Computed values

We ran optB88-vdW on MgLaCu₂ (P6₃/mmc) and found that its electronic DOS in a window of about ±0.2 eV centered on the Fermi energy is 0.727 states/eV per atom.
We ran r²SCAN-L on Ag₆TaNbS₈ (P-4m2) and found that its conduction-band effective mass is 1.58 m₀.
We ran WC on Rb₃TaTe₂Po₂ (Fmm2) and found that its V/N is 42.4 Å³/atom.
We ran PBEsol+U on Ti₃O (R-3c) and found that its V/N is 14.2 Å³/atom. Experimentally, Ti3O (P-31c) has a volume of 13.72 Å³/atom (diffraction).
We ran MACE-MPA-0 (machine-learned potential) on CaIn₄Zn₂ (I4/mmm) and found that its wavenumber of the lowest-lying optical phonon at the Brillouin zone centre (negative if imaginary) is -31.03 cm⁻¹.
We ran MACE-MPA-0+D3(BJ) (machine-learned potential) on ZnHg₃W₂O₈ (P1) and found that its V/N is 16.1 Å³/atom.
We ran PBEsol on NaLa₂TaO₆ (P2₁/c) and found that its static εr is 28.0.
When AuCuGa2Te4 (I-42m) is calculated with WC (remark: doubtful: it includes the strain energy of another functional's geometry), the formation enthalpy is -0.17 eV atom⁻¹.
When ScTaN₂O (Ima2) is calculated with r²SCAN, the conduction-band effective mass is 0.41 m₀.
We ran r²SCAN+SOC on AuAg₄In₃ (P-6m2) and found that its formation enthalpy is 0.04 eV atom⁻¹.
We ran Stillinger-Weber (force field) on Cd₄HgS₃Te₂ (R3m) and found that its wavenumber of the lowest-lying optical phonon at the Brillouin zone centre (negative if imaginary) is 35.27 cm⁻¹.
When Al₂C₃ (C2/m) is calculated with PBEsol (remark: doubtful: it relaxed to a cell whose proportions differ from the given one's by over 8%; without LO-TO splitting), the maximum zone-center phonon frequency (no LO-TO splitting) is 1529 cm⁻¹.
When CaMg2As2O8 (P-3) is calculated with HSE06, the wavenumber of the lowest-lying optical phonon at the Brillouin zone centre (negative if imaginary) is 86.29 cm⁻¹.
When SrCaLi₂Sn₂ (P-3m1) is calculated with BEEF-vdW, the electronic DOS in a window of about ±0.2 eV centered on the Fermi energy is 0.575 states/eV per atom.
When In₃AlPAs₃ (R3m) (+1.5% [1-100] uniaxial strain) is calculated with r²SCAN+D4, the strain energy is 1.638 meV/atom and the σ (uniaxial, tension positive) is 1.349 GPa.
We ran rVV10 on GePTe3 (R-3) (remark: without LO-TO splitting) and found that its maximum zone-center phonon frequency (no LO-TO splitting) is 266 cm⁻¹.
When ScRhZn₂ (I4/mmm) is calculated with PBEsol, the electronic DOS in a window of about ±0.2 eV centered on the Fermi energy is 0.324 states/eV per atom, the average Fermi velocity is 6.761 10⁵ m/s, the GH is 48.13 GPa, the VRH Young's modulus is 128.9 GPa, the C11 is 174.6 GPa and the C12 is 126.8 GPa.
We ran HSE12 on Ti₂Zr₂N (P4/mmm) and found that its electronic DOS in a window of about ±0.4 eV centered on the Fermi energy is 0.569 states/eV per atom.
We ran HSE06 on Cd₂SnO₄ (Pbam) and found that its V/N is 12.7 Å³/atom. In experiments on it, the volume is 12.51 Å³/atom (diffraction).
We ran HSE06 on Ga3BN2P2 (P-4m2) (on the lattice of Al3BN2P2) and found that its theoretical smallest direct gap is 1.254 eV.
When Rh₂CuV (Fm-3m) (constrained to the Rh₂CuPb lattice) is calculated with PBEsol, the wavenumber of the lowest-lying optical phonon at the Brillouin zone centre (negative if imaginary) is 71.09 cm⁻¹.
When Cd₄Zn₂Se₂Te₃S (P1) (+1% biaxial strain parallel to (100)) is calculated with HSE06, the theoretical smallest direct gap is 1.610 eV, the strain energy is 1.653 meV/atom and the avg. in-plane stress (+ = tension) is 0.892 GPa.
We ran rVV10 on ZrSSe (P2₁/m) and found that its V/N is 24.7 Å³/atom.
We ran PBEsol on LuScCS (R3m) and found that its bulk modulus K is 124 GPa.